{"compound": "BeVS3", "space_group": "C2221", "method": "r2SCAN+rVV10", "magnetic moment [μB/atom]": 0.0}
{"compound": "SrTi3Ag5", "space_group": "Pmma", "method": "r2SCAN", "magnetic moment [μB/atom]": 0.0}
{"compound": "Ti3TaC", "space_group": "C2/m", "method": "r2SCAN", "mass density [g/cm^3]": 7.39, "signed distance to the hull of all other phases (positive above) [meV atom⁻¹]": 100, "cohesive energy of the solid [eV per atom]": 6.28, "density of states at the Fermi level [per eV per atom]": 1.02}
{"compound": "Cu5MnFe4In10O25", "space_group": "Amm2", "method": "r2SCAN+U", "cell volume per atom [Å^3/atom]": 13}
{"compound": "thorium monocarbide", "space_group": "C2/m", "method": "derived from the RPA on the volume (on r2SCAN's orbitals)", "RPA partial density of Th [g/cm^3]": 10.21}
{"compound": "ZrFeAl4", "space_group": "P4/mmm", "method": "r2SCAN", "formation enthalpy [eV per atom]": -0.4}
{"compound": "Ti3Ru2Ir3Si2O20", "space_group": "Cmmm", "method": "r2SCAN+U", "formation enthalpy [eV per atom]": -2.1}
{"compound": "Fe2ZnAl3", "space_group": "I4122", "method": "r2SCAN", "maximum magnetic moment on an individual atom [Bohr magnetons]": 2.02, "net magnetization [T]": 0.00, "spin polarization ratio at the Fermi energy (absolute value) [%]": 0.00, "FM stabilisation energy against the most favourable competing order [meV per magnetic atom]": -46}
{"compound": "Au2Hf2O5", "space_group": "C2/m", "method": "r2SCAN", "mass density [g/cm^3]": 10.90, "signed distance to the hull of all other phases (positive above) [meV atom⁻¹]": 75, "cohesive energy of the solid [eV per atom]": 6.24, "density of states at the Fermi level [per eV per atom]": 0.07}
{"compound": "Ba3YN3", "space_group": "P21/m", "method": "r2SCAN", "cell volume per atom [Å^3/atom]": 24}
{"compound": "theta-tantalum mononitride", "method": "r2SCAN", "mass density [g/cm^3]": 15.03, "signed distance to the hull of all other phases (positive above) [meV atom⁻¹]": 22, "cohesive energy of the solid [eV per atom]": 7.71, "density of states at the Fermi level [per eV per atom]": 0.03, "measured": "TaN (hexagonal, P-62m): density = 14.36 g/cm³ (theoretical (X-ray) density), cohesive energy = 7.8 eV per atom (atomization enthalpy at 298 K, thermochemical cycle)"}
{"compound": "Cs4Cu4MgCoScF24", "space_group": "P2/m", "method": "r2SCAN+U", "incompressibility [GPa]": 41}
{"compound": "GeV4O8", "space_group": "F-43m", "method": "r2SCAN", "incompressibility [GPa]": 132}
{"compound": "MgFeCu2", "space_group": "R3m", "method": "r2SCAN", "cell volume per atom [Å^3/atom]": 14}
{"compound": "ZrVGe2", "space_group": "Pbam", "method": "r2SCAN", "mass density [g/cm^3]": 7.16, "signed distance to the hull of all other phases (positive above) [meV atom⁻¹]": 26, "cohesive energy of the solid [eV per atom]": 5.16, "density of states at the Fermi level [per eV per atom]": 0.44}
{"compound": "U2Ir3Si", "space_group": "P63/mmc", "method": "r2SCAN", "remark": "the magnetic order is undecided", "magnetic moment [μB/atom]": 0.0}
{"compound": "(11-23)-oriented Si(SeO3)2 surface", "space_group": "P63mc", "method": "r2SCAN", "surface energy [J m-2]": 0.3}
{"compound": "wurtzite AlP", "space_group": "P63mc", "method": "QSGW with the vertex", "fundamental gap from vertex-corrected quasiparticle self-consistent GW [eV]": 3.04, "minimum direct band gap from QSGW with vertex corrections [eV]": 3.58, "measured": "AlP (F-43m): band gap = 2.45 eV (300 K, indirect absorption edge), smallest direct gap = 3.6 eV (298 K, at zone centre)"}
{"compound": "Mn4OsPd3", "space_group": "I4mm", "method": "r2SCAN", "calculated band gap [eV]": 0.0}
{"compound": "(0001)-oriented Ca5Ni9 surface", "space_group": "R3m", "method": "r2SCAN", "surface energy [J m-2]": 1.0}
{"compound": "(010)-oriented Ba3Sn4Ge2 surface", "space_group": "Pnma", "method": "r2SCAN", "surface energy [J m-2]": 0.4}
{"compound": "Ca2Ag2SiO5", "space_group": "C2", "method": "r2SCAN", "mass density [g/cm^3]": 4.34, "signed distance to the hull of all other phases (positive above) [meV atom⁻¹]": 32, "cohesive energy of the solid [eV per atom]": 5.22}
{"compound": "Sc4B", "space_group": "I4/mmm", "method": "r2SCAN", "maximum magnetic moment on an individual atom [Bohr magnetons]": 0.11, "net magnetization [T]": 0.10, "spin polarization ratio at the Fermi energy (absolute value) [%]": 68, "FM stabilisation energy against the most favourable competing order [meV per magnetic atom]": 7}
{"compound": "Cu3AsTe4", "space_group": "I-42m", "method": "r2SCAN+rVV10", "mass density [g/cm^3]": 6.18, "signed distance to the hull of all other phases (positive above) [meV atom⁻¹]": 13, "cohesive energy of the solid [eV per atom]": 3.22, "density of states at the Fermi level [per eV per atom]": 0.28}
{"compound": "AuSn5Ge", "space_group": "P1", "system": "NSP calculation", "method": "r2SCAN", "cell volume per atom [Å^3/atom]": 30}
{"compound": "Ta3C2O2", "space_group": "R-3m", "method": "r2SCAN+rVV10", "mass density [g/cm^3]": 12.47, "cohesive energy of the solid [eV per atom]": 8.13, "density of states at the Fermi level [per eV per atom]": 0.376}
{"compound": "YMg3AsP2", "space_group": "C2/m", "method": "r2SCAN+rVV10", "calculated minimum vertical gap between the valence and conduction bands [eV]": 0.57}
{"compound": "Ba2Zn5Mn2As2Te4Se2", "space_group": "P-4m2", "method": "HSE06", "calculated band gap [eV]": 1.3}
{"compound": "Mg5Si", "space_group": "P-62m", "method": "r2SCAN", "magnetic moment [μB/atom]": 0.0}
{"compound": "Ba2SrGe2", "space_group": "R3", "method": "r2SCAN", "remark": "the magnetic order is undecided", "maximum magnetic moment on an individual atom [Bohr magnetons]": 0.02, "net magnetization [T]": 0.02, "spin polarization ratio at the Fermi energy (absolute value) [%]": 6}
{"compound": "MgTi4Mn2", "space_group": "I4/mmm", "method": "r2SCAN", "modulus of rigidity [GPa]": 31, "Young's modulus (Y) [GPa]": 83}
{"compound": "WBeB", "space_group": "P63/mmc", "method": "r2SCAN", "cell volume per atom [Å^3/atom]": 9}